compound, space group, case, functional, remark, volume per atom [Å^3/atom], experiment
NbSnS2Se2, P-3m1, (0001) in-plane biaxial strain of -1.2%, r²SCAN+D3(BJ), -, 22.1, -
MgHg2S3, Cc, "ε_[010] = +1.2%, uniaxial", MACE-MPA-0 (machine-learned potential), -, 25.8, -
W2RuNi, Pmm2, -, DFT (r2SCAN), -, 14.0, -
BeZnSe2, P-4m2, "ε_[001] = +2%, uniaxial", DFT (PBEsol), -, 19.6, -
SiS2, Pnnm, -, DFT (LDA), -, 16.2, SiS2 (I-42d): volume = 21.34 Å³/atom (diffraction)
IrPdIn, C2/m, -, hybrid DFT (HSE06), -, 16.1, -
SrPb5Se6, C2/m, at 1.5 GPa, DFT (PBEsol), -, 28.0, -
HgPb2Cl4, C2/m, -, hybrid DFT (HSE06), -, 40.0, -
PbSeS, Pmn21, -, hybrid DFT (HSE06), -, 30.2, -
LaRu2Zn2C, P4/mmm, -, DFT (PBEsol), -, 15.4, -
SrO4I2, Ccce, -, HSE06+D3, -, 19.6, -
Cd4ZnSeTe4, I-4m2, -, HISS, -, 32.1, -
ordered Mg0.5Zn0.5Te, P-4m2, "ε_[001] = -2.4%, uniaxial", DFT (r2SCAN), -, 30.9, -
CrTiSi3C5, P3m1, (0001) in-plane biaxial strain of -1%, DFT (r2SCAN), -, 10.9, -
Ru7Pd, Im-3m, -, hybrid DFT (HSE06), -, 13.8, -
γ′-TaCo3, -, (111) in-plane biaxial strain of +1.6%, LAK, -, 12.5, unstrained TaCo3 (Pm-3m): volume = 12.36 Å³/atom (diffraction)
TaIrCoAl, R3m, -, hybrid DFT (HSE06), -, 14.4, -
Sc2GeC, P63/mmc, -, MACE-MPA-0 (machine-learned potential), -, 16.7, -
AgPd, P4/nmm, "SL with (m, n) = (4, 4)", DFT (r2SCAN), -, 16.0, -
Sr2LuAsO6, C2/m, -, SevenNet-0 (machine-learned potential), -, 12.9, -
orthorhombic NaBF4, -, -, hybrid DFT (HSE06), -, 12.3, volume = 12.11 Å³/atom (diffraction)
PbNi2Sn2O7, I4/mmm, -, hybrid DFT (HSE06), not the ground state, 12.0, -
h-BN, P63/mmc, -, r²SCAN+rVV10, -, 8.8, volume = 9.04 Å³/atom (diffraction)
Li3Te2, P-3m1, -, DFT (LDA), -, 22.0, -
Cs2TlPO4, Imm2, -, r²SCAN+D3(BJ)-ATM, -, 21.1, -
AgSb2F12, P-1, -, rVV10, -, 14.5, volume = 14.65 Å³/atom (diffraction)
Cs2Na2HgSb2, R-3m, -, BLYP+D3(BJ), -, 42.5, -
BeSe, P-3m1, -, r²SCAN+rVV10, -, 18.5, -
CaRuSn, P4/nmm, -, hybrid DFT (HSE06), -, 23.8, -
TiCuAl6, Fm-3m, -, DFT (r2SCAN), -, 15.1, -
ScCuSi, P63/mmc, -, hybrid DFT (HSE06), -, 16.0, -
AuGaSe2, I-42d, -, B1WC, -, 23.8, -